Computed values

BiTi2O5 in P21/m by r2SCAN+U+rVV10 → volume 13.3 Å³/atom
cubic nickel monosulfide (NiS) in F-43m by r2SCAN+rVV10 → volume 15.5 Å³/atom; vs experiment: NiS (R3m): volume = 14.02 Å³/atom (diffraction)
cubic ZrMo2O5 in Pm-3n by r2SCAN → volume 12.1 Å³/atom
monoclinic ZrAsF in P21/c by r2SCAN+rVV10 → volume 17.0 Å³/atom
rhombohedral FeNi4GeTe2 in R3m by r2SCAN → volume 17.1 Å³/atom
triclinic FeCuC in P-1 by r2SCAN → volume 11.1 Å³/atom
ThC in P-62m by r2SCAN → volume 18.6 Å³/atom; vs experiment: ThC (Fm-3m): volume = 24.46 Å³/atom (diffraction)
hexagonal FrK2As in P63cm by r2SCAN → volume 42.5 Å³/atom
trigonal KCaGd4YO5Cl6 in P3 by r2SCAN → volume 23.7 Å³/atom
cubic Sr2AuSb in Fm-3m by r2SCAN+rVV10 → volume 30.1 Å³/atom
monoclinic Ta2O in P21/c, no spin by r2SCAN+rVV10 → volume 14.5 Å³/atom
HgTa2O6 in Pbcn by r2SCAN → volume 13.0 Å³/atom
monoclinic Tm4FeSbO10 in Pm by r2SCAN+U → volume 12.5 Å³/atom
monoclinic ScZr3N5 in C2/m by r2SCAN → volume 12.1 Å³/atom
orthorhombic CrGe2O6 in Fdd2 by r2SCAN → volume 9.3 Å³/atom
monoclinic VBSeS3 in C2/m by r2SCAN+rVV10 → volume 18.4 Å³/atom
monoclinic BiAl(BO3)2 in C2 by r2SCAN → volume 13.5 Å³/atom
tetragonal Y2CoNi in I41md by r2SCAN → volume 20.7 Å³/atom
monoclinic Ag2OF in P2/m by r2SCAN → volume 14.2 Å³/atom
triclinic C28H2O10N28S4 in P-1 by HSE06+D3 → volume 12.6 Å³/atom
monoclinic Cd3Be2O5 in P21/c by r2SCAN → volume 10.7 Å³/atom
CrFe3Ru4 in P4/mmm by r2SCAN → volume 13.1 Å³/atom
triclinic Li2Ca2NdYF12 in P1 by r2SCAN0 → volume 12.1 Å³/atom
monoclinic Co8Ni3 in C2/m by r2SCAN → volume 10.7 Å³/atom